First-principles data

At the r²SCAN level, delafossite CuInO2 [R-3m] (+2.25% shear strain between [0001] and [11-20]) shows an average electron effective mass of 0.51 m_e.
At the GGA-PBEsol level, In3Ga4P6As [Cm] (-1.5% biaxial strain in the (100) plane) shows an average electron effective mass of 0.08 m_e.
At the r²SCAN level, ordered Mg0.4Zn0.6S0.4Se0.6 [Imm2] (+1% biaxial strain in the (010) plane) shows an average electron effective mass of 0.19 m_e.
According to r²SCAN, K2Ti4O9 [C2/m] (at 16 GPa) (remark: doubtful) has an average electron effective mass of 2.41 m_e.
At the vdW-DF2 level, 4H-ZnS [P63mc] shows an average electron effective mass of 0.14 m_e. As measured, ZnS (F-43m) has an electron mass of 0.2 m_e (infrared cyclotron resonance in pulsed fields).
According to GGA-PBEsol, BiAsSe3 [P2_1/m] has an average electron effective mass of 0.24 m_e.
According to r2SCAN+D3(BJ), C16H11BrO [P21/c] (at 3 GPa) (remark: doubtful: the cell isn't fully relaxed) has an average electron effective mass of 4.21 m_e.
According to GGA-PBEsol, Cs2PdO2 [Immm] has an average electron effective mass of 1.12 m_e.
According to r2SCAN+SOC, La2SiO5 [C2/c] (-1.5% biaxial strain in the (001) plane) has an average electron effective mass of 0.81 m_e.
According to HLE17, C4Cl4S3 [P-1] (remark: doubtful) has an average electron effective mass of 3.84 m_e.
According to HSE, Ag2CdSiS2Se2 [C2] (+0.8% uniaxial strain along [010]) has an average electron effective mass of 0.18 m_e.
At the r2SCAN+D3(BJ) level, C10H16N2S2 [P-1] (at 1 GPa) (remark: doubtful: two programs disagree under rVV10) shows an average electron effective mass of 2.27 m_e.
According to rVV10, C8H10P2 [P2_1/c] (remark: doubtful) has an average electron effective mass of 1.62 m_e.
According to r2SCAN+rVV10, N-Nb2O5 (+3% biaxial strain in the (100) plane, other dimensions held) has an average electron effective mass of 0.73 m_e. In the lab, unstrained Nb2O5 (phase not stated) shows an electron mass of 3 m_e (density-of-states).
According to AM05, Li3La3Pd2PtSi3 [Imm2] (remark: doubtful: the gap is so narrow that the bands may be inverted) has an average electron effective mass of 0.32 m_e.
According to SOGGA11, M-type LuTaO4 [C2/c] (+1% biaxial strain in the (001) plane) (remark: doubtful) has an average electron effective mass of 1.53 m_e.
At the GGA-PBEsol level, TiO2 [P4_12_12] shows an average electron effective mass of 0.92 m_e. When TiO2 (anatase, I41/amd) is measured, the electron mass is 1 m_e (smallest effective mass, slightly oxygen-deficient).
According to r2SCAN+rVV10, C4H9N [P2_1/c] (+4.5% shear strain between [100] and [010]) (remark: doubtful: the cell may not be fully relaxed) has an average electron effective mass of 1.25 m_e.
At the r²SCAN level, ordered KGeBr2I0.5Cl0.5 [Pm] (remark: doubtful) shows an average electron effective mass of 0.37 m_e.
According to GGA-PBEsol, FrRb2VTe4 [I-42m] has an average electron effective mass of 0.86 m_e.
According to optB88-vdW, C10H2I2O2S2 [P2_1/c] (at 1.5 GPa) has an average electron effective mass of 2.38 m_e.
At the GGA-PBEsol level, Na3VSSe3 [R3m] shows an average electron effective mass of 2.80 m_e.
At the MS2 level, Pb3SnTe4 [C2/m] (+1% biaxial strain in the (001) plane, other dimensions held) (remark: doubtful: the result may have an error that comes from the set-up or the analysis) shows an average electron effective mass of 0.13 m_e.
At the MS2 level, AcInOSe2 [P4/nmm] shows an average electron effective mass of 0.97 m_e.
At the r²SCAN level, Ag3AsSe3 [R3c] (+1.5% biaxial strain in the (0001) plane, other dimensions held) (remark: doubtful) shows an average electron effective mass of 0.41 m_e.
At the HSE level, Li2ZnBr2I2 [P1] shows an average electron effective mass of 0.39 m_e.
According to r2SCAN+D3(BJ), SiSe2 [Ibam] (remark: doubtful: it relaxed to a cell whose proportions differ from the given one's by over 8%) has an average electron effective mass of 0.67 m_e.
At the LDA level, C15H7Cl2N4O2 [P2_1/c] shows an average electron effective mass of 1.08 m_e.
At the BEEF-vdW level, LiSc2BiO6 [R3] (-2.25% biaxial strain in the (0001) plane, other dimensions held) shows an average electron effective mass of 0.78 m_e.
According to GLLB-SC, ordered Hf0.75Zr0.25S2 [R-3m] (+3.6% uniaxial strain along [1-100], other dimensions held) has an average electron effective mass of 0.57 m_e.
At the LMBJ level, KScS2 [P63/mmc] shows an average electron effective mass of 0.98 m_e.
According to GGA-PBEsol, a sheet of SnMgSSe (+0.75% biaxial strain in its plane) has an average electron effective mass of 0.21 m_e.